First-principles data

According to AM05, hexagonal TaB2 has a resistivity times mean free path, ρλ (along c) of 5.397 10⁻¹⁶ Ω m².
According to PET-OMat-S (machine-learned potential), the Ta-Pt-Zn compound TaPtZn2 in P4mm has an energy of formation of -0.32 eV per atom.
According to DFT (PBEsol), the Ba-Ag compound Ba2Ag in R-3m has a bulk modulus of 11 GPa.
At the HSE06+D3(BJ) level, VTeSe in P2/m shows a volume of 21.3 Å³ per atom.
At the LAK level, sodium lithium sulfide (NaLiS) in P4/nmm shows a volume of 17.3 Å³ per atom.
According to HSE06+D3, calcium magnesium vanadium iodide (CaMgVI6) in P312 has a density of 4.373 g/cm³, a mean distance to the nearest neighbour of 2.910 Å, a lattice constant a of 7.355 Å, a lattice constant c of 7.107 Å, a mean distance from Mg to its 6 nearest neighbours of 2.929 Å and a mean distance from Ca to its 6 nearest neighbours of 3.104 Å.
At the DFT-LDA level, ordered Ga0.5Al0.5N in P4/nmm (+1.6% biaxial strain parallel to (001)) shows an energy relative to the unstrained cell of 6.024 meV/atom and a mean in-plane stress, positive in tension of 6.520 GPa.
According to DFT-LDA, Cd4Se3Te in Cm has a calculated band gap of 0.20 eV.
According to DFT (r2SCAN), potassium barium strontium antimonide (K2BaSrSb2) in P-4m2 has a calculated band gap of 1.48 eV.
Measurements on KBiSe2 (R-3m) at ambient pressure find a volume of 30.22 Å³/atom (298 K, diffraction). According to DFT (r2SCAN), potassium bismuth selenide (KBiSe2) in R3m (under an applied pressure of 4.5 GPa) has a volume of 27.9 Å³ per atom.
At the MACE-MPA-0 (machine-learned potential) level, Ga2STe2 in I4_1md (remark: without LO-TO splitting) shows a top optical phonon of 338 cm⁻¹.
According to DFT (PBEsol), the Al-Mo compound AlMo4 in I4/m has an elastic constant C33 of 390.7 GPa, an elastic constant C44 of 125.1 GPa, a Poisson's ratio (Hill average) of 0.294, a longitudinal speed of sound in a polycrystal of 6.564 km/s, a transverse speed of sound in a polycrystal of 3.546 km/s and an elastic Debye temperature of 476.3 K.
At the WC level, lanthanum ruthenium antimonide (LaRu2Sb2) in I4/mmm shows a volume of 21.9 Å³ per atom.
According to DFT (PBEsol), cadmium lutetium nitride (CdLu3N) in Pm-3m has an energy of formation of -0.93 eV per atom.
According to DFT (r2SCAN), ordered SrS0.75Se0.25 in P4/mmm (under an applied pressure of 0.5 GPa) (remark: without LO-TO splitting) has a top optical phonon of 247 cm⁻¹.
At the DFT (PBEsol) level, ordered AlP0.875As0.125 in R3m shows a mean electron mass of 0.32 electron masses.
At the DFT-LDA level, AlGa3P3Sb in R3m shows a calculated band gap of 0.00 eV.
According to AM05, PbSnSeS in Pmm2 has a volume of 26.4 Å³ per atom.
According to HSEsol, Fr2AsOCl4F in I4mm (-2.4% strain along [001], no Poisson relaxation) has a calculated band gap of 3.40 eV.
According to DFT (PBEsol), the Nb-Co compound Nb3Co in Pm-3n (remark: without LO-TO splitting) has a top optical phonon of 321 cm⁻¹.
According to DFT (PBEsol), nickel boride (Ni2B) in C2/m has a density of states within about 0.2 eV of the Fermi level of 0.464 states/eV per atom, a shear modulus (Hill average) of 100.4 GPa, a Young's modulus (Hill average) of 267.1 GPa, a Poisson's ratio (Hill average) of 0.330, a longitudinal speed of sound in a polycrystal of 6.955 km/s and a transverse speed of sound in a polycrystal of 3.505 km/s.
According to DFT (PBEsol), PtPbBiO6 in P312 (+2.4% biaxial strain in the (0001) plane, other dimensions held) has a lowest optical phonon at the zone centre (negative if imaginary) of 67.36 cm⁻¹.
At the DFT (PBEsol) level, TiHf3 in P4/mmm shows a calculated band gap of 0.00 eV.
At the hybrid DFT (HSE06) level, SnLuSbO6 in P312 shows a calculated smallest direct gap of 4.792 eV.
According to DFT (r2SCAN), the Mg-Pd-Ga compound MgPd2Ga in Cmcm has an energy of formation of -0.71 eV per atom.
At the DFT (r2SCAN) level, ordered Ga0.75Al0.25N in P3m1 (-2.4% biaxial strain parallel to (0001)) shows an energy relative to the unstrained cell of 19.84 meV/atom and a mean in-plane stress, positive in tension of -11.96 GPa.
According to DFT-LDA, Na2O in Pnma has a calculated smallest direct gap of 1.919 eV.
At the DFT (PBEsol) level, cobalt gallium germanide (Co2Ga2Ge) in P-3m1 shows an energy of formation of -0.32 eV per atom.
At the MACE-MPA-0 (machine-learned potential) level, the Co-Cu-Al compound CoCuAl2 in Imm2 (remark: doubtful: it relaxed to a cell whose proportions differ from the given one's by over 8%) shows an energy of formation of -0.33 eV per atom.
According to RPA@r²SCAN, the Ba-Cu-Zn-In compound BaCuZnIn in R3m has an energy of formation of -0.21 eV per atom.
At the DFT (r2SCAN) level, Sc8Zr2ZnHg in I4/mmm (+2% uniaxial strain along [110]) shows a mean transverse strain of -0.564 %.
At the DFT (r2SCAN) level, the Ir-Pd-Cu-Al compound IrPdCuAl in F-43m (-0.5% uniaxial strain parallel to [110]) shows a volume of 13.3 Å³ per atom.